crystal & symmetry & functional & volume per atom [Å³/atom] & experiment \\
\hline
Ag₂BaIn₁₀ & Fmmm & DFT-r2SCAN & 26.1 & - \\
Hf2CoIr2CuGa2 & P-4m2 & DFT-r2SCAN & 15.1 & - \\
TiRh & P4/mmm & DFT-r2SCAN & 14.7 & volume = 14.60 Å³/atom (diffraction) \\
Hf₂N₃Sc₂ & C2/m & DFT-r2SCAN & 13.2 & - \\